the InPd8(110) surface (No. 139) (5.9 Å thick layer) was studied in HSE, where its computed energy gap equals 0.00 eV.
Within r2SCAN-L, HfSi (hafnium monosilicide) (No. 225) is found to have a computed energy gap of 0.00 eV.
HfSe2 (hafnium diselenide) (No. 12) was studied in RS-DDH, where its computed energy gap equals 1.02 eV. Experiment gives HfSe2 (P-3m1) a band gap of 1.1 eV.
Within r²SCAN, a (110)-oriented slab of Fe5O8 (around 10 angstroms thick, outermost oxygen swapped out for sulfur) is found to have a computed energy gap of 0.00 eV.
Ga6AuLa (No. 123) was studied in HSE, where its computed energy gap equals 0.00 eV.
Within HSE, the Al2GaN3(10-10) surface (No. 157) (14.1 Å thick layer) is found to have a computed energy gap of 3.98 eV. When Al2GaN3 (alloy, P63mc) is measured, the band gap is 4.87 eV (film, optical transmittance and reflectance).
Within r²SCAN, the (010) surface of Co2Pd2Ni3 (Imm2) (8.8 Å film) is found to have a computed energy gap of 0.00 eV.
Within r²SCAN, a (101)-oriented slab of In3Sr2Ba (~8 Å thick ({310} of the parent cubic lattice), outermost In replaced by Tl) is found to have a computed energy gap of 0.00 eV.
the Ru2MnTa3(110) surface (No. 123) (8.6 Å thick layer) was studied in HSE, where its computed energy gap equals 0.00 eV.
the CoTa(010) surface (No. 63) (4.1 Å thick layer) was studied in SOGGA, where its computed energy gap equals 0.00 eV.
Within HISS, the Zn3PtBa(010) surface (No. 36) (18.0 Å thick layer) is found to have a computed energy gap of 0.00 eV.
Within HSE, the (110) surface of ScPdNiGa (F-43m) (8.7 Å film) is found to have a computed energy gap of 0.00 eV.
Within HSE12, the hcp tin(0001) surface (No. 194) (10.7 Å thick layer) is found to have a computed energy gap of 0.00 eV. In the lab, bulk Sn (α (gray tin)) shows a band gap of 0.0 eV.
Within HSE, the ordered Ta0.2Nb0.8Mn(101) surface (No. 123) (8.9 Å thick layer) is found to have a computed energy gap of 0.00 eV.
The (110) surface of YbB6 (Pm-3m) (14.5 Å film) was studied in N12-SX (remark: 4f levels left out), where its computed energy gap equals 0.00 eV. Experimentally, bulk YbB6 (Pm-3m) has a band gap of 0.3 eV (approximate, between B 2p valence and Yb 5d conduction states).
Ni5Ag3 (Cmmm) was studied in r²SCAN, where its computed energy gap equals 0.00 eV.
Within HSEsol, Al2CuAg3 (No. 99) is found to have a computed energy gap of 0.00 eV.
Hf4Te3SeH4I4 (R3m) was studied in HSE06+D3, where its computed energy gap equals 2.10 eV.
the Ni2CoTiSi2(001) surface (No. 11) (13.9 Å thick layer) was studied in HSE, where its computed energy gap equals 0.00 eV.
Within r2SCAN+rVV10+SOC, ordered GeS0.25Se0.5Te0.25 (No. 6) is found to have a computed energy gap of 0.93 eV.
PtK2Sb2 (No. 63) was studied in HSE, where its computed energy gap equals 1.10 eV.
AlGaPdLa (No. 160) was studied in HSE, where its computed energy gap equals 0.00 eV.
A 2D sheet of NpSe3 (No. 11) (1 monolayer) was studied in PBEsol+D4, where its computed energy gap equals 0.00 eV.
Within r²SCAN, V3Ag2S6Se (No. 189) is found to have a computed energy gap of 0.00 eV.
Within r2SCAN+SOC, the LaKSSe(11-20) surface (No. 160) (4.3 Å thick layer) is found to have a computed energy gap of 3.29 eV.
CoRuSc2 (No. 225) was studied in r²SCAN, where its computed energy gap equals 0.00 eV.
The (001) surface of VCr2Pt8 (Immm) (11.5 Å film) was studied in vdW-DF2, where its computed energy gap equals 0.00 eV.
Within SOGGA, the (001) surface of NbAu2 (Cmcm) (12.0 Å film) is found to have a computed energy gap of 0.00 eV.
RhSrKH6 (No. 216) was studied in HISS, where its computed energy gap equals 4.90 eV.
GaAl2Zn3Hf (No. 12) was studied in LDA, where its computed energy gap equals 0.00 eV.
Within HISS, InAuTe2 (No. 49) is found to have a computed energy gap of 1.53 eV.
the In2Au4Sb(11-20) surface (No. 166) (9.0 Å thick layer) was studied in HSE12, where its computed energy gap equals 0.00 eV.